compound  symmetry  system  theory  remark  result  observed
CuFeSeTe  Pmm2  (001) in-plane biaxial strain of +0.8%  DFT (LDA)  -  density of states within about 0.4 eV of the Fermi energy 0.399 states/eV per atom; largest on-site spin moment 2.863 μB  -
Br₂F₂PbSn  P4mm  -  DFT (LDA)  -  formation energy per atom -1.84 eV per atom  -
PdNiSi  P-62m  -  DFT-PBE  doubtful: it includes the strain energy of another functional's geometry  formation energy per atom -0.60 eV per atom  -
C49 TiSi2  Cmcm  +1.5% uniaxial strain along [010]  DFT-PBEsol  -  average volume per atom 14.1 Å³/atom  unstrained TiSi2 (Fddd): volume = 14.14 Å³/atom (diffraction)
C₅Ta₄  I4/m  -  SevenNet-l3i5 (machine-learned potential)  -  average volume per atom 12.2 Å³/atom  -
Cd₂MgS₄Zn  P3m1  -  r2SCAN+D3(BJ)  -  calculated electronic band gap 2.16 eV  -
Al₂N₇Sc₄Y  I4mm  -  DFT (LDA)  doubtful: it includes the strain energy of another functional's geometry  formation energy per atom -1.97 eV per atom  -
CdHg₂Te₃  C2  +1.5% [100] uniaxial strain  MACE-MPA-0 (machine-learned potential)  -  E(ε) − E(0) 0.618 meV/atom; uniaxial normal stress (compression negative) 0.401 GPa  -